Calculated properties

When MnPtCo2 (P4/mmm) is calculated with DFT-PBEsol (remark: doubtful), the MCA energy (positive for easy-axis anisotropy) is 0.568 meV per atom and the K$_u$ is 7.845 MJ/m³.
When PbMnSr (P4/nmm, no. 129) is calculated with DFT-PBEsol (remark: not the ground state; doubtful), the MCA energy (positive for easy-axis anisotropy) is -0.033 meV per atom and the K$_u$ is -0.190 MJ/m³.
We ran DFT-PBEsol on L12 Pt$_3$Fe (+1.6% (001) biaxial strain, out-of-plane dimension fixed) (remark: not the ground state; doubtful) and found that its MCA energy (positive for easy-axis anisotropy) is -0.133 meV per atom, its K$_u$ is -1.438 MJ/m³ and its element-resolved orbital moment for the most magnetic element is 0.078 Bohr magnetons. In the lab, Pt3Fe (chemically disordered, Fm-3m) shows a magnetic anisotropy constant of 0.006 MJ/m³ (film, uniaxial Ku, disordered by ion irradiation).
When FePt6Hg (P4/mmm) is calculated with DFT-PBEsol (remark: doubtful), the MCA energy (positive for easy-axis anisotropy) is -0.003 meV per atom and the K$_u$ is -0.028 MJ/m³.
When PbMnSc (P4/nmm, no. 129) (using the ScMnGe cell parameters) is calculated with DFT-PBEsol (remark: doubtful), the MCA energy (positive for easy-axis anisotropy) is 0.574 meV per atom and the K$_u$ is 5.724 MJ/m³.
When NiFe$_2$W (P4/mmm, no. 123) (+1.6% (001) biaxial strain, out-of-plane dimension fixed) is calculated with DFT-PBEsol (remark: doubtful: the k-mesh, or the interpolation on it, may be too coarse), the MCA energy (positive for easy-axis anisotropy) is 0.112 meV per atom and the K$_u$ is 1.519 MJ/m³.
We ran DFT-PBEsol on Co4Ni3Ga (I4/mmm) (remark: doubtful) and found that its MCA energy (positive for easy-axis anisotropy) is 0.096 meV per atom and its K$_u$ is 1.436 MJ/m³.
When 1T-vanadium(IV) telluride (ε$_{biax}$ = +3% in the (0001) plane) is calculated with DFT (LDA) (remark: doubtful), the MCA energy (positive for easy-axis anisotropy) is -0.097 meV per atom, the K$_u$ is -0.665 MJ/m³, the element-resolved orbital moment for the most magnetic element is 0.003 Bohr magnetons, the strain energy is 14.57 meV per atom and the ⟨σ$_∥$⟩ (tension positive) is 3.415 GPa.
We ran DFT-PBEsol on Rh2CoAs (I4/mmm) (on the lattice of Rh2CoSb) (remark: doubtful) and found that its MCA energy (positive for easy-axis anisotropy) is 0.107 meV per atom.
When CoRh$_5$ (P-3m1, no. 164) (ε$_{biax}$ = +0.5% in the (0001) plane) is calculated with DFT-PBEsol (remark: doubtful), the MCA energy (positive for easy-axis anisotropy) is 0.019 meV per atom.
We ran DFT-PBEsol on Ni$_2$PtCo$_3$ (P3m1, no. 156) (remark: doubtful) and found that its MCA energy (positive for easy-axis anisotropy) is 0.174 meV per atom and its K$_u$ is 2.445 MJ/m³.
We ran DFT-PBEsol on AgRu$_2$Co (P4/mmm, no. 123) (using the CoRu$_2$Cu cell parameters) (remark: doubtful) and found that its MCA energy (positive for easy-axis anisotropy) is -0.023 meV per atom and its K$_u$ is -0.309 MJ/m³.
When NiCo$_4$Fe (P6/mmm, no. 191) (using the FeCo$_4$Pt cell parameters) is calculated with DFT-PBEsol (remark: doubtful), the MCA energy (positive for easy-axis anisotropy) is -0.099 meV per atom and the K$_u$ is -1.382 MJ/m³.
When D03-ordered triiron aluminide (ε$_{biax}$ = -2% in the (111) plane) is calculated with DFT (LDA) (remark: doubtful), the MCA energy (positive for easy-axis anisotropy) is -0.011 meV per atom, the K$_u$ is -0.172 MJ/m³, the element-resolved orbital moment for the most magnetic element is 0.017 Bohr magnetons, the strain energy is 14.28 meV per atom and the ⟨σ$_∥$⟩ (tension positive) is -11.54 GPa. In experiments on unstrained Fe3Al (Fe3Al-type ordered, Fm-3m), the magnetic anisotropy constant is -0.008 MJ/m³ (298 K, K1, annealed, ordered).
We ran DFT-PBEsol on In$_3$Ir$_4$Fe (P4/mmm, no. 123) (remark: doubtful) and found that its MCA energy (positive for easy-axis anisotropy) is 0.405 meV per atom and its K$_u$ is 4.125 MJ/m³.
We ran DFT-PBEsol on Pt$_4$Co (I4/mmm, no. 139) (ε$_{biax}$ = +0.8% in the (001) plane) (remark: doubtful) and found that its MCA energy (positive for easy-axis anisotropy) is 0.237 meV per atom, its K$_u$ is 2.662 MJ/m³ and its strain energy is 1.939 meV per atom.
When Zn$_2$CoMn (I4/mmm, no. 139) (6 GPa) is calculated with DFT-PBEsol (remark: doubtful), the MCA energy (positive for easy-axis anisotropy) is 0.091 meV per atom and the K$_u$ is 1.242 MJ/m³.
We ran DFT-PBEsol on FeCo$_2$B$_2$ (P4/mbm, no. 127) (using the W$_2$FeB$_2$ cell parameters) (remark: doubtful) and found that its MCA energy (positive for easy-axis anisotropy) is 0.019 meV per atom and its K$_u$ is 0.294 MJ/m³.
When PdPt$_2$Fe (Pmmm, no. 47) is calculated with rVV10, the MCA energy (positive for easy-axis anisotropy) is -0.290 meV per atom, the K$_u$ is -3.064 MJ/m³, the element-resolved orbital moment for the most magnetic element is 0.074 Bohr magnetons, the Poisson's ratio (Voigt–Reuss–Hill average) is 0.344, the longitudinal acoustic velocity (polycrystalline average) is 4.350 km/s and the polycrystalline transverse sound velocity is 2.121 km/s.
We ran DFT (LDA) on LaMnNP (P4/nmm) (+3% biaxial strain in the (001) plane, other dimensions held) (remark: doubtful) and found that its MCA energy (positive for easy-axis anisotropy) is -0.001 meV per atom, its K$_u$ is -0.009 MJ/m³, its element-resolved orbital moment for the most magnetic element is -0.002 Bohr magnetons, its strain energy is 31.00 meV per atom and its ⟨σ$_∥$⟩ (tension positive) is 10.86 GPa.
We ran DFT-PBEsol on IrMoTaMn (P4$_2$/mmc, no. 131) (remark: doubtful) and found that its MCA energy (positive for easy-axis anisotropy) is 0.016 meV per atom and its K$_u$ is 0.172 MJ/m³.
When MnIr (P4/mmm, no. 123) (ε$_{biax}$ = +0.5% in the (001) plane) is calculated with DFT-PBEsol (remark: doubtful), the MCA energy (positive for easy-axis anisotropy) is 0.339 meV per atom and the K$_u$ is 4.261 MJ/m³.
We ran DFT-PBEsol on FePt2Ga (I4/mmm) (+1% uniaxial strain along [001]) (remark: doubtful: differences from other cells or methods may come from unequal k-meshes, smearings or other settings) and found that its MCA energy (positive for easy-axis anisotropy) is -0.642 meV per atom and its K$_u$ is -7.361 MJ/m³.
When CoCaSb$_2$ (P4/nmm, no. 129) (2 GPa) is calculated with DFT (LDA) (remark: doubtful: differences from other cells or methods may come from unequal k-meshes, smearings or other settings), the MCA energy (positive for easy-axis anisotropy) is 0.009 meV per atom and the K$_u$ is 0.068 MJ/m³.
We ran DFT (LDA) on CrIr7 (Fm-3m) (+1.5% biaxial strain in the (111) plane) (remark: doubtful) and found that its MCA energy (positive for easy-axis anisotropy) is -0.011 meV per atom, its K$_u$ is -0.128 MJ/m³, its element-resolved orbital moment for the most magnetic element is 0.053 Bohr magnetons, its strain energy is 15.90 meV per atom and its ⟨σ$_∥$⟩ (tension positive) is 11.83 GPa.
We ran DFT-PBEsol on Pt5NiSb (P4/mmm) (remark: doubtful) and found that its MCA energy (positive for easy-axis anisotropy) is -0.206 meV per atom and its K$_u$ is -2.042 MJ/m³.
We ran DFT-PBEsol on PtCo (P-3m1, no. 164) (ε$_{biax}$ = -0.5% in the (0001) plane) (remark: doubtful) and found that its MCA energy (positive for easy-axis anisotropy) is 0.122 meV per atom and its K$_u$ is 1.505 MJ/m³. As measured, unstrained PtCo (P4/mmm) has a magnetic anisotropy constant of 4.9 MJ/m³.
When FeCu2Ga (P4/mmm) (on the lattice of FeNi2Ga) is calculated with DFT (LDA) (remark: doubtful), the MCA energy (positive for easy-axis anisotropy) is -0.059 meV per atom and the K$_u$ is -0.862 MJ/m³.
When PbPt$_6$Cr (P4/mmm, no. 123) is calculated with DFT-PBEsol (remark: doubtful), the MCA energy (positive for easy-axis anisotropy) is 0.534 meV per atom and the K$_u$ is 5.463 MJ/m³.
We ran DFT (LDA) on Rh$_2$CrCa (P4/mmm, no. 123) (3 GPa) (remark: doubtful) and found that its MCA energy (positive for easy-axis anisotropy) is -0.033 meV per atom, its K$_u$ is -0.355 MJ/m³ and its element-resolved orbital moment for the most magnetic element is 0.020 Bohr magnetons.
We ran DFT (LDA) on Co$_3$Os$_2$Ge (P-3m1, no. 164) (remark: doubtful) and found that its MCA energy (positive for easy-axis anisotropy) is -0.020 meV per atom, its K$_u$ is -0.263 MJ/m³ and its element-resolved orbital moment for the most magnetic element is 0.004 Bohr magnetons.
When AlTlIr$_4$Mn$_2$ (P4/mmm, no. 123) is calculated with DFT-PBEsol (remark: not the ground state; doubtful), the MCA energy (positive for easy-axis anisotropy) is 0.260 meV per atom and the K$_u$ is 2.891 MJ/m³.